First-principles data

## BaYF5 [C2/c], Cl substituting for F (2-fold site), 1 in 20
HSE12 results
calculated widest gap near the Fermi level: 8.940 eV
calculated gap between filled and empty levels: 8.940 eV

## YTlSSe [P6_3mc, hexagonal]
r2SCAN+rVV10 results
calculated widest gap near the Fermi level: 1.595 eV
calculated gap between filled and empty levels: 1.595 eV

## Pb3O4 [P42/mbc], P substituting for O (site 2 of 2), 1 in 16
LDA results
remark: doubtful
calculated widest gap near the Fermi level: 0.539 eV
observed: undoped Pb3O4 (red lead, P42/mbc): band gap = 2.25 eV

## Ba2AuInO4 [P4/mmm, tetragonal], neutral V_Ba, supercell size: 32 atoms
HSE03 results
calculated widest gap near the Fermi level: 2.453 eV
calculated gap between filled and empty levels: 0.000 eV
net spin moment of the cell: 2 μB
largest spin moment on one atom: 0.164 μB

## Cs2InCl5 [P4/mmm, tetragonal]
r2SCAN+D3(BJ) results
calculated widest gap near the Fermi level: 3.446 eV
calculated gap between filled and empty levels: 3.446 eV

## Ga2Te5 [I4/m, tetragonal], Ir_Ga, 1-in-8 replacement
Hartree-Fock results
calculated widest gap near the Fermi level: 5.854 eV
calculated gap between filled and empty levels: 5.854 eV
observed: Ga2Te5 (I4/m): smallest direct gap = 1.36 eV (film, optical absorption corrected for scattering)

## Rb2Cu2STe [Amm2, orthorhombic], N_S, 1-in-6 replacement
DD-r2SCANH results
calculated widest gap near the Fermi level: 2.907 eV
calculated gap between filled and empty levels: 2.907 eV
net spin moment of the cell: 1 μB
largest spin moment on one atom: 0.535 μB

## MgLa3AlS7 [P6_3, hexagonal]
r²SCAN results
calculated widest gap near the Fermi level: 2.781 eV
calculated gap between filled and empty levels: 2.781 eV

## NbBr2I2 [Immm, orthorhombic], Cl_Br, 1-in-12 replacement
GW (G₀W₀@r2SCAN) results
calculated widest gap near the Fermi level: 1.749 eV
calculated gap between filled and empty levels: 1.749 eV

## GaAl5As5Sb [P3m1, trigonal], P_Sb, 1-in-4 replacement
GGA-PBEsol results
calculated widest gap near the Fermi level: 0.507 eV
calculated gap between filled and empty levels: 0.507 eV

## scheelite-type SrMoO4, Na_Sr, 1-in-8 replacement
HSE results
remark: doubtful: a hybrid seldom loses a moment, so this one has probably kept a false state from its start
calculated widest gap near the Fermi level: 5.140 eV
calculated gap between filled and empty levels: 0.000 eV
net spin moment of the cell: 0.000 μB
largest spin moment on one atom: 0.000 μB

## Sc2PbZrO6 [Pmn2_1, orthorhombic], S_O (site 1 of 4), 1-in-24 replacement
PBE0 results
calculated widest gap near the Fermi level: 4.509 eV
calculated gap between filled and empty levels: 4.509 eV

## hexagonal YInO3 [P6_3cm, hexagonal], Pd_In, 1-in-6 replacement
HSE results
calculated widest gap near the Fermi level: 2.096 eV
calculated gap between filled and empty levels: 2.096 eV
net spin moment of the cell: 1 μB
largest spin moment on one atom: 0.601 μB
observed: undoped YInO3 (P63cm): band gap = 3.8 eV (powder, diffuse reflectance edge)

## Ga5AlSb6 [Pm, monoclinic]
RS-DDH results
calculated widest gap near the Fermi level: 0.628 eV
calculated gap between filled and empty levels: 0.628 eV

## In2GaAlAs4 [I-42m, tetragonal], neutral Ga_Al, supercell size: 40 atoms
HSEsol results
calculated widest gap near the Fermi level: 0.972 eV
calculated gap between filled and empty levels: 0.972 eV

## RbGaBr6 [P1, triclinic], Cl_Br (site 1 of 6), dopant: Cl, 5.56%
HSE results
calculated widest gap near the Fermi level: 3.446 eV
calculated gap between filled and empty levels: 3.446 eV